DFT results

A Ga atom (with a share of the trapped electrons; neighbours O at 1.86, 1.92 and 1.99 Å; nearest metal In at 2.73 Å; 1.74 Å from the defect) at an O vacancy holding one H (charge -1; as H on metal; the missing O was bonded to 2 In and 1 Ga; nearest metals Ga at 1.7 Å, In at 1.8 Å, In at 2.2 Å, Ga at 3.3 Å and Zn at 3.5 Å) in a-InGaZnO4 obtained at a quenching rate of 3 K ps⁻¹ was studied in DFT-r2SCAN (remark: not checked against measurements; a learned potential made the glass; it may ionize in a larger cell; metals trap two of the electrons, and in HSE06 such forms are almost never as stable as charge +1; without the cell's charged background, about 0.2 eV higher per unit of positive charge; with the core hole its sign may differ), where its initial-state Ga 1s binding-energy shift (relative to its element's mean in the defect-free film) equals -0.22 eV and its initial-state Ga 1s binding-energy shift (relative to the same atom without the defect) equals -0.18 eV. When Nb5Pd4As4 (I4/m) is measured, a = 10.446, c = 3.787 Å (diffraction). Nb5Pd4As4 (I4/m) was studied in DFT-r2SCAN, where its lattice constant a equals 10.549 Å and its lattice constant c equals 3.780 Å. Within DFT-HSE06, the H interstitial in HZO (HfZrO4) (Pc) (polar orthorhombic phase, Hf and Zr in alternate (001) planes, charge 0, spin 1/2, about C1 symmetry, nucleus: Zr with 7 O at 2.10 to 2.29 Å and 1 H at 2.56 Å, with the most spin) (remark: hardly checked against measurements for such a metal; this charge is never the stable one; much of the isotropic part may be the PAW potential's error; the isotropic part is numerically unsure by about 3 MHz; the orbital term is left out, and may be large; the isotropic part lacks core polarization) is found to have a principal ⁹¹Zr hyperfine value (smallest in size) of 12.1 MHz, a principal ⁹¹Zr hyperfine value (middle in size) of 62.2 MHz and a principal ⁹¹Zr hyperfine value (largest in size) of 65.6 MHz. Within RPBE, Sn at the Σ5 (210)[001] symmetric tilt grain boundary in fcc Rh (1.24 solute atoms per nm²) (remark: the same calculation in r2SCAN missed its lab check) is found to have a segregation energy from its most stable site in bulk Rh (negative if bound) (most stable site) of -0.59 eV. Within r²SCAN molecular dynamics, the recoil ejection of H from the surface of tungsten (110) (clean starting surface, added hydrogen coverage 28.3 nm⁻²) (PKA: outermost H with 1 H–W bond to the surface, E_PKA = 2.563 eV, direction: outward normal, cell: 0.85 nm², temperature: 0 K, one trajectory) is found to have a gain in potential energy (at 2.6 fs) of 0.94 eV, a gain in potential energy (at 6.39 fs) of 1.99 eV, a gain in potential energy (at 12.83 fs) of 2.30 eV, a gain in potential energy (at 22.17 fs) of 2.31 eV and a gain in potential energy (at 31.54 fs) of 2.31 eV. an AlHBr2 adsorbate on γ-phase TiAl(110) with Al termination was studied in detailed balance with unit sticking on RPBE//rev-vdW-DF2 (remark: the same calculation in rev-vdW-DF2 missed its lab check on binding energies), where its log10 of the desorption rate constant in s⁻¹ (200 °C) equals 2.6, its log10 of the desorption rate constant in s⁻¹ (300 °C) equals 5.1 and its log10 of the desorption rate constant in s⁻¹ (400 °C) equals 6.9. A vacant Mg site in rock-salt magnesium oxide (charge -1, spin 1/2, about C4v symmetry, nucleus: O with 6 Mg at 2.08 to 2.15 Å, 2.93 Å from the atom with the most spin, mean of 4 alike) was studied in DFT-HSE06 (remark: HSE06, which gave the structure, may spread the hole too far), where its net p spin on the atom (in its PAW sphere) equals 0.024 electrons. Within ωB97M-V/SMD//B3LYP-D4 with no outer waters and a literature proton hydration energy, the reaction [Al(C2O4)(H2O)4]⁺(aq) ⇌ [Al(C2O4)(OH)(H2O)3](aq) + H⁺(aq) (ligand, in any protonation state: oxalate) (remark: this method missed its lab check; the method's mean absolute error on like measurements is 4.1 log units) is found to have a pKa at 25 °C of -1.0 and a standard Gibbs energy of reaction at 25 °C of -6.0 kJ/mol. Within ωB97M-V//ωB97X-D3(BJ), the gas-phase electron-impact dissociative ionization e + W(CO)4(NH3) → W(CO)4⁺ + NH3 + 2e (remark: not checked against measurements; far from the other functionals) is found to have a thermochemical threshold energy at 0 K of 9.34 eV. Within harmonic transition-state theory on r²SCAN+rVV10//rev-vdW-DF2, the surface step HCOOH* + F* → HCOO* + HF* on an Mo(110) slab carrying 7.1 preadsorbed F atoms per nm² (periodic surface cell of 1.12 square nanometres) (remark: the same calculation in rev-vdW-DF2 missed its lab check on clean surfaces' barriers; the layer rearranges into a higher form than its reference, and a lower one may exist; an adsorbed state may be short-lived) is found to have a log10 of the backward rate constant in s⁻¹ (300 °C, per site at unit coverages) of 12.6. Within B2GP-PLYP-D3(BJ)//ωB97X-D3(BJ), gaseous CCl2Br2 (name: dibromodichloromethane) is found to have a vertical ionization energy of 10.45 eV. Within r²SCAN with semicore states, the 24 In atoms in amorphous In-Zn-O with In:Zn = 1:2 (quenched structure 1, no defects) (remark: such values missed their lab check, which had only other elements; a learned potential made the glass) is found to have a mean size of the quadrupole coupling C_Q of ¹¹⁵In (over all) of 227 MHz, a mean size of the quadrupole coupling C_Q of ¹¹⁵In (over the 13 bonded to 5 O) of 234 MHz and a mean size of the quadrupole coupling C_Q of ¹¹⁵In (over the 11 bonded to 6 O) of 217 MHz. the perovskite polymorph of SrZrO3 (orthorhombic Pnma, fully relaxed, pseudocubic setting with a ≤ b ≤ c) was studied in r²SCAN+rVV10, where its lattice constant a equals 4.095 Å, its lattice constant b equals 4.103 Å, its lattice constant c equals 4.103 Å and its volume per formula unit equals 68.93 Å³. tetragonal (P42/nmc) Hf0.5Zr0.5O2 with Y on 6.25% of the cation sites and compensating vacancies on 1.56% of the O sites (clamped to the polar phase's (001) plane at -2% biaxial strain, in its own lowest orientation, one quasi-random Hf15Zr15Y2O63 cell) was studied in r²SCAN+rVV10, where its mean Born effective charge of Y equals 3.99 e, its mean Born effective charge of Hf equals 5.29 e, its mean Born effective charge of Zr equals 5.41 e and its mean Born effective charge of O equals -2.67 e. Within harmonic transition-state theory on optB88-vdW//rev-vdW-DF2, the reaction TaI5* → TaI4* + I* on Al-terminated Al3Ta(110) (remark: the same calculation in rev-vdW-DF2 missed its lab check on barriers) is found to have a log10 of the forward rate constant in s⁻¹ (200 °C) of 10.8, a log10 of the forward rate constant in s⁻¹ (300 °C) of 11.1, a log10 of the forward rate constant in s⁻¹ (400 °C) of 11.3, a log10 of the backward rate constant in s⁻¹ (300 °C, per site at unit coverages) of -0.9 and a log10 of the reaction probability per collision from the gas (300 °C) of 0.0. The H interstitial adjacent to Ti substituting for Si in 4H-silicon carbide (P6_3mc) (4H polytype, charge -1, Cs symmetry, local vibrational mode: the highest of 3, mainly a stretch of Ti-H) was studied in RPBE at r²SCAN's lattice, where its harmonic wavenumber equals 1677 cm-1. Within ωB97M-V//ωB97X-D3(BJ), gaseous CoI⁺ (quartet, cation of: cobalt monoiodide) (remark: the doublet is spin-contaminated, so the true gap may differ much) is found to have an electronic energy of the doublet relative to the quartet of 0.49 eV. Within DFT-r2SCAN, F bound to the N vacancy in titanium nitride (TiN) (Fm-3m) (F with 6 Ti and 12 N neighbors) is found to have a Bader charge of F of -0.90 e and a Bader volume of F of 10.1 Å³. A Si atom (bonded to 4 Si at 2.32 to 2.38 Å; 2.5 Å from the defect's centre; 1.4 Å into the Si from the interface) at an O vacancy with added H (charge -1; 1.1 Å into the Si from the interface) in a stack of model structure 2 for the SiO2-on-Si(001) system was studied in r²SCAN ΔSCF on HSE06 geometries (remark: atoms' shifts narrowly missed their lab check; one small model of the interface; the passivant doesn't stay bonded at the defect; the frozen core made Si's shifts 12% too large in test molecules), where its core-level Si 2p binding-energy shift (relative to the mean line inside the Si without the defect) equals -0.58 eV. Within ωB97M-V//r²SCAN+rVV10, an inhibitor layer of (dimethylamino)trimethylsilane (bound by SiMe3(NMe2) + H* → SiC3H9* + C2H7N) on a-Si2N2O (NH2: 1.7 nm⁻², OH: 3.4 nm⁻², NH: 3.4 nm⁻²) (1.18 nm² periodic slab model) (remark: r2SCAN+rVV10 missed its lab check on layers' densities and losses; one patch of a glass that a learned potential made; the slab has a lower form) is found to have a reaction energy per added molecule (from 0 to 0.8 per nm²) of -1.03 eV, a reaction energy per added molecule (from 0.8 to 1.7 per nm²) of -0.90 eV, a reaction energy per added molecule (from 1.7 to 2.5 per nm²) of -0.56 eV and a reaction energy per added molecule (from 2.5 to 3.4 per nm²) of -0.03 eV. the vacancy left by removing one Zr atom from the Si/Zr-terminated (211) surface of CuAl2-type Zr2Si (bulk-truncated surface, most stable termination) was studied in DFT-PBEsol (remark: not checked against measurements; its lowest form is Si vacancy plus Si on Zr's site; this ideal face wouldn't be stable in equilibrium), where its effective formation energy (against the bulk, stoichiometric crystal at 300 °C) equals 0.34 eV. Within rev-vdW-DF2, an adatom of Bi on free-standing monolayer 2H-MoSe2 is found to have a most stable charge with Fermi level in mid gap of 0.00 e. OH⁻-induced rupture of the Si–C bond of Si(CH2SiH3)(OH)2-CH2SiH3 (a molecular model of SiC or SiCO) in aqueous media (explicit solvation by 3 further H2O, 1 mol dm⁻³ etchant, by an associative mechanism) was studied in DLPNO-CCSD(T)/CBS//B3LYP-D4 plus ωB97M-V/SMD solvation (remark: this method missed its lab check; the change with temperature is unreliable), where its log10 of the Eyring rate per bond in s⁻¹ (80 °C, 1 mol/L of etchant) equals -4.2. A surface N atom (bonded to 2 H and Si, and to Mg of the adsorbate; level with the adsorbate-free surface's top heavy atom; one of 2 alike) beside the adsorbed product of the step N-H* + MgCp2 → N-Mg(C5H5)* + CpH on β-Si3N4(0001) with 6.0 NH2 and 6.0 NH per nm² (coverage 0.67 per nm²) was studied in r²SCAN ΔSCF on r²SCAN+rVV10 geometries (remark: its lab check passed, but had no case like this; the product may have lower forms), where its core-level N 1s binding energy (from the vacuum level of the adsorbate-free surface, calibrated to one measured line) equals 402.45 eV, its core-level N 1s binding-energy shift (relative to the substrate's own line) equals 2.03 eV, its initial-state part of the N 1s shift (relative to the substrate's own line) equals 1.24 eV and its final-state (screening) part of the N 1s shift (relative to the substrate's own line) equals 0.79 eV.